Simulation summary

1. LaLu2O4I (Cmcm): PBE net magnetic moment 0.00 μB/atom
2. MoTc2N2 (R3m): r²SCAN net magnetic moment 0.00 μB/atom
3. NaSbO2 (C2/c): r²SCANh calculated band gap 2.40 eV
4. Li2TiF6 (P42/mnm): PBE volume 11.2 Å³/atom; vs measured: volume 10.64 Å³/atom (diffraction)